DFT results

1. Cs1 In1 Te2 (space group #15): hybrid DFT (HSE06) volume 44.7 Å³ per atom [measured: volume 42.56 Å³/atom (293 K, diffraction)]
2. Ga4 Se7 Sn1 (space group #7): r²SCAN+rVV10 volume 26.4 Å³ per atom [measured: volume 26.25 Å³/atom (293 K, diffraction)]
3. rock-salt calcium monotelluride: DFT (r2SCAN) lattice constant a 6.385 Å [measured: a = 6.34 Å (rock-salt, 298 K)]
4. tetragonal moly disilicide: revPBE+D3 lattice constant a 3.153 Å, lattice constant c 7.748 Å [measured: a = 3.2, c = 7.85 Å (tetragonal)]